Computed values

crystal, symmetry, system, expt., method, result
rhombohedral N7NbTi6, #148, -, -, r²SCAN, formation energy from the elements -1.84 eV/atom
Ba2Pb, Fm-3m, (111) surface, -, r²SCAN, E_surf 0.32 J/m2
HfSi, F-43m, -, -, r2SCAN with independent particles and G0W0's gap, spread of the absorption onset energy E_onset between polarisations 0.00 eV; independent-particle electronic dielectric constant 19.61; maximum theoretical power conversion efficiency (PCE) of a solar absorber layer 500 nm thick 15.3 %; optical absorption coefficient α at 589 nm 20.28 per μm
hexagonal LaO6SbSi, #188, -, -, r²SCAN, net magnetic moment μ 0.00 μB per atom
SrHg4Cd, P-6, start: r²SCAN, -, G0W0 from r2SCAN, τe at 2 eV (G₀W₀) 9.0 fs; inelastic mean free path of electrons at 2 eV from one-shot GW 6.1 nm; inelastic lifetime τ of 2 eV holes in the G0W0 approximation 7.0 fs; inelastic scattering length of holes at 2 eV in the G0W0 approximation 5.2 nm; inelastic mean free path of electrons at 5 eV from one-shot GW 1.0 nm
orthorhombic OSn2, #74, -, -, r²SCAN, shear elastic modulus 12 GPa; Young modulus 30 GPa
CaHf3N4, Pm-3m, -, -, r²SCAN, minimum plasma energy over polarizations 6.53 eV; second-largest principal plasma energy ħω_p as a fraction of the largest 1; solar-weighted absorptance of a planar surface 33 %; light transmittance τv of a layer of thickness 10 nm under daylight illumination 84 %; plasmonic quality factor −ε1/ε2 at 633 nm 2.50; R(633 nm) 76 %
tetragonal CsInO2, #92, -, -, r2SCAN+rVV10, formation energy from the elements -1.72 eV/atom
monoclinic Ag2GeMgS4(110) slab, #7, -, -, r²SCAN, E_surf 0.35 J/m2
rhombohedral N3TaWZn, #160, -, -, r2SCAN+rVV10, formation energy from the elements -0.79 eV/atom
orthorhombic BiS4Tl, #54, "temperature: 900, bands: hse06, doping: 19", -, "Boltzmann transport at a constant relaxation time (r2SCAN's bands fitted to HSE06's, with spin-orbit coupling)", "S (ne = 10¹⁹ cm⁻³, T = 900 K, constant τ) -376 uV/K; conductivity mass of electrons (n = 10¹⁹ cm⁻³, T = 900 K) 0.48 m_0; complexity factor at 900 K under 10¹⁹ cm⁻³ electron doping 2.3; n-type PF_max (900 K, τ = 10 fs) 29.6 μW/(cm K²); maximum n-type power factor along the best axis at 900 K (τ = 10 fs) 35.2 μW/(cm K²); thermoelectric power factor (PF) anisotropy ratio, best/worst axis, with electron doping optimized for the best axis (T = 900 K) 1.5"
Th3P4, I-43d, (321) surface, -, r²SCAN, E_surf 1.27 J/m2
cubic AsNiTe, #198, -, -, r²SCAN, calculated band-gap energy 0.00 eV
r-boron monosulfide, #166, temperature: 300, -, Boltzmann equation in r2SCAN+rVV10, "average κL at 300 K (BTE, r2SCAN) 156.36 W/(m K); mean phonon Γ/ω (r2SCAN+vdW, 300 K) 0.2 %; relative coherence contribution to the lattice thermal conductivity at 300 K (BTE, r2SCAN) 0.06 %"
Ta3Ge, Cmcm, -, -, GGA-PBEsol, formation energy from the elements -0.21 eV/atom
tetragonal Al2AsCuSe2, #119, -, -, Boltzmann equation in r2SCAN, "relative coherence contribution to the lattice thermal conductivity at 300 K (BTE, r2SCAN) 1.05 %; r2SCAN Boltzmann-transport lattice thermal conductivity anisotropy (highest/lowest direction) at 300 K 2.10; smallest principal value of the lattice thermal conductivity tensor at 300 K from the Boltzmann transport equation with r²SCAN 4.79 W/(m K); mean ratio of phonon line width to phonon frequency at 300 K (DFT-BTE, r2SCAN) 1.40 %; lattice thermal conductivity (κxx + κyy + κzz)/3 at 300 K in r2SCAN 8.3 W/(m K)"
AsP, R3m, -, "AsP (alloy, Cmce): band gap = 0.23 eV (FTIR absorption)", HSE, calculated band-gap energy 1.56 eV
tetragonal CaCu4N2, #136, -, -, r²SCAN, average volume per atom 11.8 Å3/atom
tetragonal Be2SeTe, #122, -, -, a fit to the RPA's screening (on r2SCAN's bands), inverse screening length 1.24 Å⁻¹
tetragonal Be2GeN4Si, #121, -, -, a fit to the RPA's screening (on r2SCAN's bands), inverse screening length 1.48 Å⁻¹
cubic As3Mg6P, #206, -, -, r2SCAN+rVV10, net magnetic moment μ 0.00 μB per atom
Fe2RuTe3Se3, Pmn21, -, -, r2SCAN+rVV10, shear elastic modulus 84 GPa; Young modulus 204 GPa
rhombohedral Cs2O4RbTa(14-50) slab, #148, -, -, r²SCAN, ionization potential 3.97 eV
tetragonal AgCuGaInTe4, #82, -, -, r2SCAN+rVV10, "r2SCAN phonon thermal conductivity in the a direction at 300 K from Boltzmann transport theory 3.67 W/(m K); b-axis κl at T = 300 K obtained by solving the BTE with the r²SCAN functional 3.67 W/(m K); κph ∥ c (300 K, BTE, r2SCAN) 3.35 W/(m K); Λ at κ_cum/κL = 0.5 (r2SCAN phonon BTE, 300 K) 128.8 nm; average lattice thermal conductivity κL at 300 K without isotope scattering (Boltzmann transport equation, r2SCAN) 3.59 W/(m K); four-phonon contribution to the total scattering rate of heat-carrying phonons at 300 K (BTE, r2SCAN) 20.5 %"